Computed values

1. SiGe alloy (Ge content: 5%, B concentration: 10^20.35/cm³, growth: 900 °C in 10^−1 bar hydrogen, post-growth anneal: 300 °C): HSE (25% exact exchange in Si, 33% in Ge) defect energies in mass action log10 of the hole concentration in cm⁻³ 20.33, supersaturation Δμ 0.636 eV
2. MgO: MgO with 1 B and 1 N added, and 2 Mg and 1 O removed, in charge state −2, structure 2877aa: our DFT code (PBEsol) net change in energy since the start -0.45 eV
3. Ga₃Ni₃Ge₄ [#229]: DFT (r2SCAN) E_f -0.13 eV/atom
4. Sn displaced from its lattice site in Ge at +1.5% strain: PBEsol Born-Oppenheimer dynamics with relativistic knock-on kinematics incident-electron energy threshold for knock-on damage 338 keV
5. GdP [Fm-3m]: DFT (r2SCAN) cell volume per atom 23.7 Å^3/atom
6. RbTlO2 [P63/mmc]: r²SCAN+rVV10 cell volume per atom 16.5 Å^3/atom
7. BeBaPH (011̄1) surface [#156]: r²SCAN+rVV10 (remark: may be polar) E_surf 0.88 J/m^2
8. CuAlS₂ grown in a hydrogen ambient (10^−2 bar, 950 °C, anion share 1, Cu share 1) with Zn at a doping level of 10^16 cm⁻³ and given a post-growth anneal at 400 °C: VASP (PBEsol) (remark: hydrogen from H2 or its compound with the anion, whichever gives it the lower chemical potential) log10 of the hole concentration in cm⁻³ 20.82, log10(compensating charge concentration [cm^-3]) 16.88, log10 of the solubility limit in cm⁻³ 21.17, supersaturation Δμ -1.29 eV
9. Ba₃NaSbO₆ [#167]: DFT (r2SCAN) net magnetic moment μ 0.00 μB per atom
10. AuTa₂ [#67]: DFT (r2SCAN) cell volume per atom 17.8 Å^3/atom
11. CuRb₂HS₂ (001) surface [#11]: r²SCAN+rVV10 E_surf 0.16 J/m^2
12. Ga₄As₂Se₃ [#44]: r²SCAN+rVV10 E_f -0.57 eV/atom
13. Sc₂CdO₄ [#227]: r²SCAN, of the electrons alone, at long wavelengths refractive index (RI) 2.049, birefringence 0.000
14. cubic Laves phase Be₂Cu: DFT-PBE cell volume per atom 9.0 Å^3/atom
15. Gd₄K₆O₉ [#12]: DFT (r2SCAN) maximum local magnetic moment 6.86 μ_B, magnetization 0.00 T, energetic preference for ferromagnetism over the lowest-lying alternative ordering -3 meV per magnetic atom
16. AlTlO₂ (110) surface [#46]: DFT (r2SCAN) ionization energy calculated with the slab's functional 5.35 eV, EA (slab functional) 2.23 eV
17. WS2, doped with 10^20.35 cm⁻³ Ta, grown at 900 °C with anion share 0.85: our DFT code (r²SCAN) (remark: an upper limit) log10(compensating charge concentration [cm^-3]) 12
18. CrIr3 [Pm-3m], (111) surface: DFT-PBE E_surf 2.51 J/m^2
19. AlGaP2 on Si at +1.4% strain, anion first: HSE06 with PBE spin-orbit shift and PBE potential alignment (remark: positive if it keeps its carrier in the second material) ΔE_v 0.424 eV, conduction-band discontinuity ΔE_C 0.825 eV
20. Ru₂NpSi₂ [#139]: DFT (r2SCAN) maximum local magnetic moment 3.61 μ_B, magnetization 0.00 T, modulus of the electron spin polarization P(E_F) 0.0 %, energetic preference for ferromagnetism over the lowest-lying alternative ordering -95 meV per magnetic atom [measured: ordered moment = 1.5 μB (for Np)]
21. Na3B7O12 [I-43d]: a calculation of Eu²⁺'s light (r²SCAN+U ΔSCF and a learned potential's force constants) Eu²⁺ emission bandwidth at 300 K 224 meV
22. thallium antimony ditelluride [#166]: hybrid DFT (HSE06) calculated direct band gap 0.32 eV
23. OsMgSi [#62]: DFT-PBEsol E_f -0.26 eV/atom
24. TaC/HfO₂(1.2 nm)/SiO₂(0.4 nm) MOS structure whose oxygen plane contains 3 C: PBEsol interface lineup with HSE06 oxide band edges effective work function 4.60 eV